DFT results

Calculations on lead zirconate titanate 50/50 (Pb₂ZrTiO₆) (P4/mmm) with GGA-PBEsol yield a theoretical band gap of 2.19 eV. With GGA-PBEsol, we obtain for NaCl-type copper monoxide a bulk modulus of 209 GPa. Calculations on tetragonal lanthanum carbide (I4/mmm) with PW91 yield a volume of 17.1 Å³ per atom. Experiment gives LaC2 (I4/mmm) a volume of 16.95 Å³/atom (diffraction). With GGA-PBE, we obtain for a sheet of Hf₂SSe₃ an electron affinity of 5.04 eV. With HSE06@PBE, we obtain for Ga₄P₃As (P4̄m2) a theoretical band gap of 2.01 eV. In experiments on GaP0.75As0.25 (alloy, F-43m), the band gap is 2.12 eV (300 K, indirect, single-crystal epitaxial film, optical measurement). Calculations on LaNiGa₂ (Cmmm) with r²SCAN yield a density of states within about 0.2 eV of the Fermi level of 0.653 states/eV per atom. With MACE-MPA-0 (machine-learned potential), we obtain for Pt3Cd3In2 (Pmm2) a bulk modulus of 99 GPa. Calculations on Al₂AsSb (P4̄m2) with PBE+D3 yield a theoretical band gap of 0.74 eV. Calculations on In₅AlP₄As₂ (Cm) with GGA-PBEsol yield a lowest optical phonon at the zone centre (negative if imaginary) of 49.59 cm⁻¹. Calculations on FeCo₂Ni₃ (C2/m) with GGA-PBEsol yield a net magnetic moment of 1.32 μB per atom. Calculations on CSi₂O₆ (C2) with HSE06 yield a theoretical smallest direct gap of 8.239 eV. With LDA, we obtain for Zn₂AsI (R3m) a formation energy of -0.27 eV per atom. With rev-vdW-DF2, we obtain for InB2N3 (R32) a density of states within about 0.4 eV of the Fermi level of 0.274 states/eV per atom. With GGA-PBE, we obtain for a sheet of GeSb2Te4 a hole mass (harmonic mean over directions) of 0.229 m_e. Calculations on magnesium orthostannate (Mg₂SnO₄) (Pbam) with PET-OMat-S (machine-learned potential) yield a bulk modulus of 128 GPa. With r2SCAN+rVV10, we obtain for Ti₂SiGeN₄O₂ (P1) (-1% equibiaxial strain in (001)) a mean electron effective mass of 2.93 electron masses. Calculations on Fe₇Ru (P6̄m2) (at a pressure of 4 GPa) with optB88-vdW (remark: doubtful) yield a volume of 10.6 Å³ per atom. Calculations on Fe₄Co₃ (R3̄m) with EAM (force field) yield a lowest optical phonon at the zone centre (negative if imaginary) of 42.87 cm⁻¹. Calculations on In₂TeSe (P6₃mc) with rSCAN yield a hole mass (harmonic mean over directions) of 0.175 m_e. With PET-OMat-S (machine-learned potential), we obtain for Ti₂TaNi₂Al₁₁ (P4mm) a bulk modulus of 113 GPa. With GGA-PBEsol, we obtain for LaYAu₂Bi₄ (P4mm) a density of states within about 0.2 eV of the Fermi level of 0.408 states/eV per atom. With r²SCAN, we obtain for Si₆GeC₅ (P31m) (ε_[112̄0] = -1.5%, uniaxial) a hole mass (harmonic mean over directions) of 0.527 m_e, an energy relative to the unstrained cell of 3.416 meV/atom and a uniaxial stress, positive in tension of -6.156 GPa. Calculations on Sr2TiHfO6 (I4/m) with SevenNet-0+D3(BJ) (machine-learned potential) yield a volume of 12.8 Å³ per atom. With GGA-PBEsol, we obtain for Mg₄ZrN₄ (P4̄3m) a theoretical smallest direct gap of 2.737 eV. With GGA-PBEsol, we obtain for LiMgC12 (P6/mmm) a density of states within about 0.4 eV of the Fermi level of 0.163 states/eV per atom. Calculations on SnSi₄C₅ (R3m) (ε_[0001] = +1.6%, uniaxial) with GGA-PBEsol yield a mean electron effective mass of 0.33 electron masses. With vdW-DF2, we obtain for Pt₃PdGeSi₃ (Pm) (+3% equibiaxial strain in (100)) a theoretical band gap of 0.00 eV. Calculations on CsKTeCl₆ (F4̄3m) (+3% equibiaxial strain in (111)) with vdW-DF-C09 yield a mean electron effective mass of 0.54 electron masses. Calculations on a sheet of tungsten(IV) sulfide (WS₂) (in-plane uniaxial ε = +0.75%, ⊥ shortest lattice translation) with GGA-PBE yield a lattice constant a of 3.196 Å, a lattice constant b of 5.766 Å, a mean distance to the nearest neighbour of 2.427 Å, a height between the outermost atoms of 3.487 Å, a shortest distance from W to its first shell of neighbours of 2.403 Å and a longest distance from W to its first shell of neighbours of 2.785 Å. Calculations on VCoP2S6 (C2) with rVV10 yield a largest spin moment on one atom of 1.952 μB. Calculations on FeRu (Pm3̄m) with GGA-PBEsol (remark: not the ground state; doubtful) yield a bulk modulus of 255 GPa. Calculations on Hg2SSe (P3m1) (-1.5% biaxial strain in the (0001) plane) with Stillinger-Weber (force field) yield a volume of 26.1 Å³ per atom.